First-principles data

crystal	symmetry	case	method	result	measured
Cu2Ge2La	#139	(100) facet, 8.5 Å thin film	PBE	surface energy 1.28 J/m2	-
NiO	#166	-	PBE	largest spin moment on one atom 1.351 μB	ordered moment = 2 μB (rhombohedral, for Ni, neutron diffraction)
Ge2O8SiSn	#2	-	MACE-MPA-0+D3(BJ) (machine-learned potential)	elastic Debye temperature 721.5 K	-
CoCrSi2	P21	(100) surface, 4.6 Å film	PBE	density of states within about 0.2 eV of the Fermi level 0.915 states/eV per atom; spin polarisation near the Fermi level -13.16 %; largest spin moment on one atom 1.916 μB	-
rock-salt CdS	#225	-	PBE	theoretical smallest direct gap 1.929 eV	CdS (P63mc): band gap = 2.58 eV (at 1.3 K)
WNb2	P-3m1	Ta substituting for W, under +1% of biaxial strain in the (0001) plane ({111} on the underlying cubic axes), 1 in 9	PET-OMat-S (machine-learned potential)	substitution energy 0.03 eV	-
Sb2Te3	Pnma	sheet, 1 layer	PBEsol+D3	theoretical smallest direct gap 0.850 eV	-
Mo	#229	(110) facet, 11.2 Å thin film	r²SCAN+SOC	work function 4.51 eV	work function = 4.95 eV ((110) face)
C2SiW	#186	(11-20) facet, 7.7 Å thin film	PET-OMat-S (machine-learned potential)	surface energy 1.94 J/m2	-
PdSeTe	#156	(11-20) facet, 5.9 Å thin film	PBE	mean distance to the nearest neighbour 2.548 Å; distance between the film's outermost nuclei 3.702 Å; shortest distance between two atoms 2.461 Å	-
HfSi8Ti3W3Zr	#25	-	PBE	volume 15.7 Å³/atom	-
Ga4NP3	#115	neutral P vacancy (site 1 of 2), relative to the pure elements, supercell of 32 atoms	r2SCAN	defect formation energy 3.39 eV	-